In3BiTe [P3m1, #156] | HSE06 hybrid DFT | calculated band gap: 0.00 eV
NaAg23(PO4)8 [I-4, #82] | r²SCANh | calculated band gap: 1.54 eV
CsNbN2 [Fd-3m, #227] | r2SCAN meta-GGA | calculated band gap: 2.01 eV
Y4GeTe4 [C2/m, #12] | HSE06 hybrid DFT | calculated band gap: 0.19 eV
ScAlN2 [Pmc2_1, #26] | HSE06 hybrid DFT | calculated band gap: 4.23 eV
Bi2Ge3O9 [P63/m] | HSE06 hybrid DFT | calculated band gap: 4.68 eV
AgPtPS2 [Cmc21] | HSE06 hybrid DFT | calculated band gap: 0.91 eV
Ba2La2Se5 [Cmce, #64] | r2SCAN meta-GGA | calculated band gap: 1.78 eV
Ag4CdGe2S7 [Cc, #9] | DD-RSH-CAM with spin-orbit coupling | calculated band gap: 2.32 eV
Ag2HgGeSe4 [I-42m, #121] | HSE06 hybrid DFT | calculated band gap: 0.51 eV
Sr4CoNbO8 [Cmmm, #65] | HSE06 hybrid DFT | calculated band gap: 3.69 eV
CaZn4O5 [P3m1, #156] | DD-RSH-CAM with spin-orbit coupling | calculated band gap: 3.40 eV
PbIn2S4 [C2/m, #12] | HSE06 hybrid DFT | calculated band gap: 1.46 eV
Pb2HfTiO6 [I4mm, #107] | r²SCAN+U | calculated band gap: 2.79 eV
As2TeSe2 [C2/m, #12] | HSE06 hybrid DFT | calculated band gap: 1.00 eV; vs lab value: As2TeSe2 (amorphous): optical gap 1.01 eV (optical absorption edge)
Ca7SnGe16O40 [Cm] | r²SCANh | calculated band gap: 2.32 eV
Ca11Al14O32 [C2, #5] | r2SCAN meta-GGA | calculated band gap: 3.83 eV
BiInS3 [P2_1/m, #11] | DD-RSH-CAM with spin-orbit coupling | calculated band gap: 1.55 eV; vs lab value: BiInS3 (Pnma): band gap 1.3 eV (film, 500 nm, optical absorption)
UMn6Ge6 [P6/mmm, #191] | r2SCAN meta-GGA | calculated band gap: 0.00 eV
IrCu2 [P-3m1, #164] | r2SCAN meta-GGA | calculated band gap: 0.00 eV
CaPrCrO4 [Cmc2_1, #36] | r²SCAN+rVV10 (remark: 4f levels left out) | calculated band gap: 2.43 eV
PbSnO4 [Cmmm, #65] | HSE06 hybrid DFT | calculated band gap: 1.37 eV
Zn8SbO5(BO3)2(OH)3 [P1], no spin | r²SCANh | calculated band gap: 4.00 eV
Cu2ZnSiTe2S2 [C2, #5] | HSE06 hybrid DFT | calculated band gap: 1.83 eV